hybrid DFT (HSE06) run on Sr3PBr3 [Pm-3m] finished: calculated band gap = 2.32 eV
r²SCAN+rVV10 run on W2NiPt [Pmmm], on the lattice of W2RuPt finished: density of states within about 0.2 eV of the Fermi level = 0.839 states/eV per atom, mean Fermi velocity = 3.216 10⁵ m/s
MACE-MPA-0 (machine-learned potential) run on LiYAuIn [No. 216] (remark: without LO-TO splitting) finished: top optical phonon = 312 cm-1
DFT (r2SCAN) run on InAl2P2Sb [No. 8] (remark: without LO-TO splitting) finished: top optical phonon = 435 cm-1
HSE06+BSE run on GaAl2BN4 [No. 82], under biaxial strain of -3% in the (001) plane finished: refractive index at 589 nm with excitons = 2.273
DFT (PBEsol) run on YHfTaO6 [No. 102] (remark: without LO-TO splitting) finished: top optical phonon = 813 cm-1
EAM (force field) run on MgTiFe4 [F-43m] finished: longitudinal speed of sound in a polycrystal = 6.653 km/s, transverse speed of sound in a polycrystal = 3.585 km/s, elastic Debye temperature = 493.6 K
DFT (PBEsol) run on Fe5CoTe6 [No. 148] (remark: doubtful) finished: bulk modulus = 104 GPa
TPSS run on In3Ga2AlAs6 [No. 115] finished: calculated smallest direct gap = 0.264 eV
vdW-DF3-opt2 run on Ta2AgF12 [P-1] finished: volume = 14.6 Å³/atom; vs measured: volume = 14.84 Å³/atom (diffraction)
DFT (r2SCAN) run on Au6InSn [No. 225] finished: volume = 18.7 Å³/atom
DFT (PBEsol) run on Cs3RbH4Po4 [No. 44] finished: energy of mixing from RbHPo and CsHPo in the Amm2 structure = 2.056 meV/atom
DFT (r2SCAN) run on Ti2PtNiGe2 [No. 160], [0001] axis strained uniaxially by -1% finished: energy relative to the unstrained cell = 1.207 meV/atom, uniaxial stress, positive in tension = -2.393 GPa
DFT (PBEsol) run on Sr2AgAl [No. 123] finished: volume = 28.9 Å³/atom
DFT (r2SCAN) run on PbGeO4 [No. 109], with the lattice vectors of SnGeO4 finished: calculated band gap = 1.25 eV
HSE06+BSE run on GaAsO4 [No. 20] finished: binding energy of the lowest direct exciton = 1.158 eV, refractive index at 589 nm with excitons = 1.729
PET-OMAD-S (machine-learned potential) run on Zn4As2IBr [No. 82] finished: energy of formation = -0.37 eV/atom
DFT (r2SCAN) run on ScAl3AsS3 [No. 71] finished: density of states within about 0.4 eV of the Fermi level = 0.487 states/eV per atom, highest zone-centre vibration of the computed cell = 317.1 cm⁻¹
DFT (r2SCAN) run on Al5P2AsSb2 [R3m], -1% biaxial strain in the (0001) plane finished: volume = 24.0 Å³/atom
DFT (PBEsol) run on Ti3TaNb2W3Al3 [No. 44], under biaxial strain of +1% in the (001) plane finished: lowest optical phonon at the zone centre (negative if imaginary) = 74.51 cm⁻¹
DFT (PBEsol) run on BaNi3Li2 [No. 191], with the lattice vectors of BaNi3Zn2 finished: net moment = 0.00 μB/atom
SevenNet-0 (machine-learned potential) run on Gd3GaO6 [No. 8] finished: volume = 15.7 Å³/atom; vs measured: Gd3GaO6 (Cmc21): volume = 13.89 Å³/atom (diffraction)
DFT (r2SCAN) run on MgGeN2O8 [C2/m] (remark: without LO-TO splitting) finished: top optical phonon = 1328 cm-1
r²SCAN+rVV10 run on beta-BeO, +2% biaxial strain parallel to (110), zero out-of-plane strain finished: energy relative to the unstrained cell = 8.331 meV/atom, mean in-plane stress, positive in tension = 10.21 GPa